tetragonal V2YLaO8 (I-4) by HSE06 => calculated electronic band gap 4.5 eV
orthorhombic SnCs2Br3ClI2 (Fmm2) by HSE06 => calculated electronic band gap 1.8 eV
Ba3La4O9 (R-3) by HSE06 => calculated electronic band gap 4.3 eV
SrLaPSe (R3m), +1.6% biaxial strain in the (0001) plane, other dimensions held by revM06 => calculated electronic band gap 3.0 eV
tetragonal CuNa2KO2 (I4mm) by HSE06 => calculated electronic band gap 3.3 eV
cubic CdCu4Sc (F-43m), on the lattice of ScCu4In by HSE06 => calculated electronic band gap 0.0 eV
CaLa2Ir (R3m) by SOGGA => calculated electronic band gap 0.0 eV
hexagonal SnInSb (P63mc), +1.2% uniaxial strain along [0001] by HSE06 => calculated electronic band gap 0.0 eV
orthorhombic ordered Ga0.5Al0.5As (Pmm2) by PBEsol => calculated electronic band gap 1.1 eV
cubic PdAuYLa (F-43m), on the lattice of LaYIrPd by OFR2 => calculated electronic band gap 0.0 eV
antifluorite dicalcium stannide by HSE06 => calculated electronic band gap 1.1 eV [experimental value: Ca2Sn (PbCl2 type, Pnma): band gap = 0.9 eV]
Hf3ZnN (Pm-3m) by HSE06 => calculated electronic band gap 0.0 eV
GeH (R-3m), on the lattice of SiH by r2SCAN+D3(BJ) => calculated electronic band gap 1.9 eV
magnesium monoxide, +3% shear strain between [001] and [110] by HSE06 => calculated electronic band gap 6.4 eV [experimental value: unstrained MgO (rock salt, Fm-3m): band gap = 7.7 eV]
tetragonal InPt2TiSr (I-4m2), on the lattice of SrTiPt2Al by HSE06 => calculated electronic band gap 0.0 eV
monoclinic ScLuGe2O7 (C2), on the lattice of LaScGe2O7 by r2SCAN50 => calculated electronic band gap 8.9 eV
tetragonal Rh2FeTi3 (P4/mmm) by LDA => calculated electronic band gap 0.0 eV
rhombohedral Zn2HgMg2Te5 (R3m), +2.25% shear strain between [0001] and [11-20] by DD-r2SCANH => calculated electronic band gap 1.7 eV
Sr4MgSe5 (R-3m) by HSE12 => calculated electronic band gap 3.3 eV
ZrOSe (P4/nmm) by SOGGA11-X => calculated electronic band gap 3.1 eV
MgZnSi2Sb4 (I-4) by HISS => calculated electronic band gap 1.4 eV
tetragonal digallium trisulfide (I41md) by HSE06 => calculated electronic band gap 3.8 eV [experimental value: Ga2S3 (Cc): band gap = 3.2 eV]
rhombohedral Al3In2Sc2N7 (R3m) by revPBE0 => calculated electronic band gap 2.8 eV
tetragonal NiTa (P4/mmm) by MS0 => calculated electronic band gap 0.0 eV
TiIrRhPt (Pmmm), +1.5% uniaxial strain along [100] by WC+SOC => calculated electronic band gap 0.0 eV
chalcostibite copper antimony disulphide by HSE06+D3(BJ) => calculated electronic band gap 1.7 eV [experimental value: band gap = 1.4 eV (powder, diffuse reflectance)]
monoclinic In2Na2OSe3 (C2), on the lattice of Na2Ga2OSe3 by HSE06 => calculated electronic band gap 2.3 eV
tetragonal Ti2BiKO6 (P4mm) by HSE06 (remark: doubtful: it relaxed to a cell whose proportions differ from the given one's by over 8%) => calculated electronic band gap 4.0 eV [experimental value: K0.5Bi0.5TiO3 (alloy, P4mm): optical gap = 3.01 eV (ceramic, direct, (αhν)^2 plot, UV-visible Tauc plot)]
BeIn2SiN4 (I-42m) by OFR2 => calculated electronic band gap 1.3 eV
tetragonal In5RuY (P4/mmm) by r2SCAN => calculated electronic band gap 0.0 eV
monoclinic Y4SiSeS2 (P2/m) by HSE06 => calculated electronic band gap 0.0 eV
monoclinic AgLiP2 (C2/m) by sX-LDA => calculated electronic band gap 0.3 eV